First-principles data

Compound & Space group & Case & Functional & Remark & Result & experimental value \\
\hline
M'-YTaO4 & P2/c & on the r2SCAN structure & B3LYP & - & calculated energy gap 6.01 eV & optical gap = 5.1 eV (at an unstated temperature, from absorption and luminescence, on a powder) \\
MnP-type NiSi & Pnma, no. 62 & - & optB88-vdW & - & isotropic shear modulus 80.7 GPa; isotropic modulus of elasticity E 207 GPa; effective isotropic Poisson ratio 0.283; single-crystal elastic constant C11 259 GPa; single-crystal elastic constant C12 150 GPa; single-crystal elastic constant C13 93.8 GPa & NiSi (Pnma): Young's modulus = 132 GPa (average for polycrystalline thin film) \\
pyrochlore Nd$_{2}$Zr$_{2}$O$_{7}$ & - & - & revPBE+D3 & the highest polar mode's & Γ-point TO mode frequency 487 cm⁻¹ & - \\
A15 Ti3Ir & Pm-3n & - & PBE0 & - & mean atomic volume 15.5 Å3/atom & volume = 15.71 Å³/atom (diffraction) \\
ZnCo2O4 & Fd-3m & - & BLYP & the highest of several & LO phonon frequency at Γ 614 cm⁻¹ & - \\
orthorhombic CaSnO$_{3}$ & Pnma, no. 62 & - & r2SCAN+rVV10 & - & cohesion energy 5.42 eV atom⁻¹ & - \\
Ba3MgSb2O9 & P63/mmc & - & r2SCAN+D4 & - & static relative permittivity 16.8 & static permittivity = 21.5 (ceramic, at 5.1 GHz) \\
tetragonal NbIr & P4/mmm, no. 123 & - & vdW-DF2 & - & a 2.944 Å; c-axis lattice parameter 3.979 Å & a = 2.85, c = 3.861 Å (diffraction) \\
orthorhombic Pd$_{2}$Ga & Pnma, no. 62 & - & r2SCAN & - & formation enthalpy -0.65 eV atom⁻¹ & formation enthalpy = -193 kJ/mol (give or take 0.021, by high-temperature direct synthesis calorimetry) \\
Y$_{3}$Al$_{5}$O$_{12}$ garnet & - & on the r2SCAN structure & HISS & - & calculated energy gap 7.13 eV & optical gap = 6.9 eV (295 K, host exciton peak) \\
tetragonal TlGaTe$_{2}$ & I4/mcm, no. 140 & - & LAK & - & calculated min. direct gap 1.22 eV & - \\
monoclinic NiP$_{2}$ & C2/c, no. 15 & - & optB86b-vdW & - & mean atomic volume 14.6 Å3/atom & volume = 14.59 Å³/atom (diffraction) \\
orthorhombic La$_{3}$CuO$_{2}$S$_{3}$ & Pnma, no. 62 & - & LDA & - & mean atomic volume 18.1 Å3/atom & volume = 19.20 Å³/atom (diffraction) \\
tetragonal LaCoGe$_{3}$ & I4mm, no. 107 & - & optB88-vdW & - & v$_{L}$ 4.73 km/s; transverse acoustic velocity 2.67 km/s; Debye temp. 331 K & - \\
EuO & Fm-3m & - & vdW-DF3-opt2 & - & net magnetic moment μ 3.45 μB/atom & saturation moment per atom = 3.4 μB (rock-salt) \\
orthorhombic Tl$_{2}$Cu$_{2}$SnS$_{4}$ & Ibam, no. 72 & - & PBEsol & - & formation enthalpy -0.31 eV atom⁻¹ & - \\
alpha-Mg$_{3}$Bi$_{2}$ & - & - & LDA & - & a 4.604 Å; c-axis lattice parameter 7.269 Å & a = 4.67, c = 7.4 Å (anti-La2O3 type (D5_2)) \\
orthorhombic NaGe$_{3}$P$_{3}$ & Pmc2$_{1}$, no. 26 & on the r2SCAN structure & CAM-B3LYP & - & calculated min. direct gap 4.62 eV & - \\
AlB2-type ScB2 & P6/mmm & - & MS2 & - & isotropic shear modulus 211 GPa; isotropic modulus of elasticity E 468 GPa; effective isotropic Poisson ratio 0.111; single-crystal elastic constant C11 537 GPa; single-crystal elastic constant C12 49.3 GPa; single-crystal elastic constant C13 63.8 GPa & Young's modulus = 480 GPa (experiment quoted from Levchenko et al.) \\
monoclinic Bi$_{2}$CdS$_{4}$ & C2/m, no. 12 & - & vdW-DF3-opt2 & - & mean atomic volume 24.4 Å3/atom & - \\
A15 V$_{3}$Si & Pm$\bar{3}$n, no. 223 & - & MS2 & - & a 4.673 Å & a = 4.719 Å (cubic, single crystal, 80 K, plastically deformed under 10%, 24.9 at% Si, Kossel X-ray diffraction) \\
CsLaP4O12 & P21 & - & PBE0 & - & mean atomic volume 16.6 Å3/atom & volume = 16.23 Å³/atom (293 K, diffraction) \\
α-Sm & - & - & r2SCAN & - & a 3.681 Å; c-axis lattice parameter 26.466 Å & a = 3.629, c = 26.2 Å (rhombohedral) \\
AsSeI & P21/c & - & HSE06 & it relaxed far from the starting structure & a 9.932 Å; b lattice parameter 4.335 Å; c-axis lattice parameter 14.330 Å; unit cell parameter beta 135.89 ° & - \\
hexagonal Cr$_{2}$GaC & P6$_{3}$/mmc, no. 194 & - & PBEsol & - & a 2.833 Å; c-axis lattice parameter 12.381 Å & a = 2.88, c = 12.61 Å (MAX phase) \\
cubic Pb & Fm$\bar{3}$m, no. 225 & - & r2SCAN+rVV10 & - & single-crystal elastic constant C33 55.2 GPa; single-crystal elastic constant C44 19.1 GPa; single-crystal elastic constant C66 19.1 GPa & C44 = 14.8 GPa (single crystal, 298 K) \\
tetragonal MnSn$_{2}$ & I4/mcm, no. 140 & - & r2SCAN+D4 & - & formation enthalpy -0.02 eV atom⁻¹ & formation enthalpy = -27.4 kJ/mol, or -0.0947 eV/atom (tetragonal, 298 K) \\
cubanite (CuFe2S3) & Pnma & - & rev-vdW-DF2 & - & isotropic shear modulus 21.4 GPa; isotropic modulus of elasticity E 58.1 GPa; effective isotropic Poisson ratio 0.355; single-crystal elastic constant C11 111 GPa; single-crystal elastic constant C12 53.0 GPa; single-crystal elastic constant C13 46.6 GPa & - \\
ZrAu2 & I4/mmm & - & PET-OMATPES (a learned potential that was trained on r2SCAN), at its own relaxed structure and not DFT's & - & mean atomic volume 18.8 Å3/atom & - \\
zinc-blende MgS & - & - & PBE0 & - & formation enthalpy -1.58 eV atom⁻¹ & MgS (Fm-3m): formation enthalpy = -346 kJ/mol, or -1.793 eV/atom (298.15 K) \\
NdGaO3 & Pnma & - & RPBE & the highest polar mode's & Γ-point TO mode frequency 527 cm⁻¹ & - \\
PtAs2 & Pa-3 & - & revTPSS & - & v$_{L}$ 5.02 km/s; transverse acoustic velocity 2.90 km/s; Debye temp. 364 K & Debye temperature = 325 K (approximate) \\